When K₂S₁₁ (space group C2) is calculated with r²SCAN+rVV10, the volume per atom is 26 Å^3/atom.

As measured, GeO2 (P42/mnm) has a volume of 9.21 Å³/atom (diffraction). We ran r²SCAN on GeO2 (space group I4/m) and found that its volume per atom is 10 Å^3/atom.

When NaSr₂Y₂Os₆Si₆ (space group Amm2) is calculated with r²SCAN, the volume per atom is 21 Å^3/atom.

When PrAcAl₂O₆ (space group Fm-3m) is calculated with r²SCAN, the volume per atom is 11 Å^3/atom.

We ran r²SCAN+rVV10 on Cs₂HfI₄Cl₂ (space group C2/m) and found that its volume per atom is 39 Å^3/atom.

We ran r²SCAN on FeCoAs (space group P-62m) and found that its volume per atom is 12 Å^3/atom.

We ran vdW-DF3-opt2 on WSeS (space group R3m) and found that its volume per atom is 19 Å^3/atom.

When LiGaTe₂ (space group P3m1) is calculated with r²SCAN+rVV10, the volume per atom is 29 Å^3/atom.

We ran r²SCAN on NiPt3Zn4 (space group I4/mmm) and found that its volume per atom is 14 Å^3/atom.

When GdHO (space group F-43m) is calculated with r²SCAN, the volume per atom is 13 Å^3/atom.

We ran r²SCAN on CoNi2OsRh2Pt4 (space group P4mm) and found that its volume per atom is 14 Å^3/atom.

We ran r²SCAN on AgVMoO₅(TeO₃) (space group P-1) and found that its volume per atom is 15 Å^3/atom.